First-principles data

Task: estimate the DFT (PBE) result for orthorhombic intermetallic CaFe$_4$Al$_8$ (Fmm2).
Answer: unit-cell edge length a 5.042 Å, lattice constant b 12.33 Å and c lattice constant 12.33 Å

Q: What does DFT-LDA give for m-ZrO$_2$?
A: The unit-cell edge length a is 5.092 Å, the lattice constant b is 5.191 Å, the c lattice constant is 5.244 Å, the volumetric mass density is 5.987 g/cm³, the average nearest-neighbor distance is 2.075 Å and the ∠(a, c) of the conventional cell is 99.46 degrees.
When it is measured, a = 5.147, b = 5.204, c = 5.313 Å (X-ray powder diffraction, on the paper's own axes) and the density is 5.7 g/cm³ (monoclinic, given as specific gravity).

Q: What does r2SCAN meta-GGA give for rhombohedral In$_2$NAs (R3m) (-2% uniaxial strain along [0001])?
A: The unit-cell edge length a is 3.922 Å, the c lattice constant is 38.40 Å, the volumetric mass density is 6.204 g/cm³, the average nearest-neighbor distance is 2.315 Å, the shortest In–X distance (X in the first shell) is 2.150 Å and the longest center-to-vertex distance in the In coordination polyhedron is 2.569 Å.

Q: What does DFT (PBE) give for Ru2GeSi (P21)?
A: The unit-cell edge length a is 4.807 Å, the lattice constant b is 4.816 Å, the c lattice constant is 4.824 Å, the volumetric mass density is 9.006 g/cm³, the average nearest-neighbor distance is 2.432 Å and the ∠(a, c) of the conventional cell is 90.96 degrees.